Calculated properties

Task: estimate the r2SCAN result for orthorhombic LiGe2N3 (space group #36).
Answer: static dielectric constant 9.1

Task: estimate the r2SCAN result for Pr3Sm2Au4 (space group P63/mcm).
Answer: formation energy -0.71 eV/atom

Task: estimate the r2SCAN+rVV10 result for CeAgPO (space group R-3m).
Answer: density 6.99 g/cm³, energy above competing phases 82 meV/atom and cohesive energy 5.32 eV/atom

Task: estimate the HSE06 result for rock salt KF.
Answer: net magnetic moment 0.00 μB/atom

Task: estimate the PBE result for orthorhombic thorium titanium boride ThTiB4 (space group #65).
Answer: density 7.84 g/cm³, energy above competing phases 98 meV/atom, cohesive energy 6.79 eV/atom and states at Fermi level 0.24 per eV per atom

Task: estimate the r2SCAN+D4 result for trigonal TeSe2 (space group #164).
Answer: density 5.71 g/cm³ and energy above competing phases 18 meV/atom

Task: estimate the PBE result for orthorhombic scandium nickel silicide Sc2Ni3Si6 (space group #65).
Answer: density 4.51 g/cm³, cohesive energy 5.18 eV/atom and states at Fermi level 0.25 per eV per atom

Q: What does r2SCAN give for orthorhombic molybdenum nitride MoN (space group #62)?
A: The shear modulus is 222 GPa and the Young's modulus is 550 GPa.
Experimentally, MoN (P63mc) has a shear modulus of 190 GPa (ultrasonic sound velocities).

Q: What does HSE06 give for tetragonal silver tungsten selenide Ag2WSe4 (space group #121)?
A: The computed least direct gap is 1.94 eV.

Task: estimate the r2SCAN result for LiZnAs (space group P63mc).
Answer: formation energy -0.59 eV/atom

Task: estimate the r2SCAN+rVV10 result for monoclinic cesium potassium bismuth bromide Cs2KBiBr6 (space group #12).
Answer: computed band gap 3.82 eV

Task: estimate the r2SCAN result for tetragonal lithium scandium chloride LiSc2Cl6 (space group #136).
Answer: spin polarisation of a current along its best direction 0.0 %, largest altermagnetic splitting 0.00 eV, mean altermagnetic splitting 0.000 eV and lead of the best altermagnetic order over the best other -1.6 meV per magnetic atom